DFT results

Formula & Space group & System & lab value & Functional & Remark & Result \\
\hline
HfZr$_3$O$_8$ & Amm2 & - & - & PBE0@PBE & - & calculated band gap 6.86 eV \\
Cd$_3$F$_2$Br$_4$ & I4/mmm & +2.4% (001) biaxial strain, out-of-plane dimension fixed & - & GGA-PBEsol & - & mean distance to the nearest neighbour 2.415 Å; shortest distance from F to its first shell of neighbours 2.119 Å; longest distance from F to its first shell of neighbours 2.119 Å \\
Sr$_2$ZnTeO$_6$ & C2/m & - & band gap = 4.14 eV (powder, 298 K, diffuse reflectance) & HSE06@PBE & - & calculated smallest direct gap 3.240 eV \\
WSeTe & P$\bar{3}$m1 & - & - & MACE-MPA-0 (machine-learned potential) & doubtful: it includes the strain energy of another functional's geometry & formation energy -0.30 eV/atom \\
Mg3ZnO4 & P4/mmm & -4.5% uniaxial strain along [001] & - & DFT-LDA & - & mean transverse strain 1.382 % \\
zinc-blende SiGe & - & - & - & DFT-LDA & - & volume 20.8 Å³/atom \\
Cu2SSe & P3m1 & +1% biaxial strain in the (0001) plane & - & GGA-PBEsol & - & strain normal to the (0001) plane -0.504 % \\
TiW2MoS8 & P3m1 & -1.5% uniaxial strain along [11-20] & - & DFT-LDA & doubtful: the average over energy may be far from the value at the Fermi level itself, and can even change the other way & density of states within about 0.4 eV of the Fermi level 0.141 states/eV per atom \\
Al4AsSb3 & Amm2 & - & - & PBE+D3(BJ) & without LO-TO splitting & highest zone-center phonon 354 cm-1 \\
mixed-valence perovskite CsAuI$_3$ & - & +2.4% (100) biaxial strain, out-of-plane dimension fixed & unstrained CsAuI3 (I4/mmm): band gap = 1.31 eV & HSE06@PBE & - & calculated band gap 1.30 eV \\
FeAsS & P21/c & -1.5% biaxial strain in the (001) plane & - & GGA-PBEsol & - & energy relative to the unstrained cell 8.476 meV/atom; mean in-plane stress, positive in tension -6.725 GPa \\
MgCoGe$_2$N$_4$ & Cm & - & - & DFT-LDA & - & calculated band gap 0.00 eV \\
Al$_3$V$_3$N$_8$ & P$\bar{6}$ & +0.8% strain applied along the [1$\bar{1}$00] axis & - & MACE-MPA-0 (machine-learned potential) & - & volume 12.9 Å³/atom \\
Ga$_2$TeSe & R3m & +1.5% strain applied along the [1$\bar{1}$00] axis & GaTe0.5Se0.5 (alloy, monoclinic, C2/m): band gap = 1.8 eV (nanostructure, photoluminescence) & PBE0@PBE & doubtful: the step to a band edge, which was taken from another method's bands, may not hold here & calculated smallest direct gap 0.940 eV \\
SrCaTi$_2$O$_6$ & Cmmm & (001) in-plane biaxial strain of -2% & - & GGA-PBE & - & energy relative to the unstrained cell 9.400 meV/atom; mean in-plane stress, positive in tension -6.204 GPa \\
Bi$_2$Sb$_4$Se$_3$Te$_6$ & - & freestanding sheet, biaxial strain ε$_∥$ = +4% & - & GGA-PBE & - & mean distance to the nearest neighbour 3.028 Å; height between the outermost atoms 6.958 Å; shortest distance from Se to its first shell of neighbours 3.073 Å; longest distance from Se to its first shell of neighbours 3.174 Å \\